We ran r²SCAN+rVV10 on RuO4 [C2/c] (at 8 GPa) and found that its calculated minimum direct band gap is 2.378 eV.
We ran DFT-r2SCAN on PbHfLaKO6 [F-43m, no. 216] (same cell size and shape as KLaHfTiO6) and found that its calculated minimum direct band gap is 3.575 eV.
We ran HSE06@PBE on cubic SrF2 and found that its calculated minimum direct band gap is 9.207 eV.
When an ultrathin sheet of In2TeSe (under an in-plane biaxial strain of -1%) is calculated with DFT-HSE06, the calculated minimum direct band gap is 2.114 eV.
We ran GFN1-xTB (tight binding) on Ge3Si5 [Pmm2, no. 25] and found that its calculated minimum direct band gap is 0.357 eV.
We ran GW (G0W0 from PBEsol) on MoWSe4 [P-6m2, no. 187] (shear strain of +1.2% between the [1-100] and [11-20] directions) and found that its calculated minimum direct band gap is 1.764 eV. In the lab, unstrained MoWSe4 (alloy, P63/mmc) shows a smallest direct gap of 1.56 eV (optical absorption at room temperature).
When GeSi5N8 [Pm, no. 6] (uniaxial strain ε = -1% along [010]) is calculated with DFT-PBE, the calculated minimum direct band gap is 4.105 eV.
We ran DFT-r2SCAN on rock salt RbI [Fm-3m, no. 225] and found that its calculated minimum direct band gap is 4.442 eV. When it is measured, the band gap is 6.1 eV (rocksalt).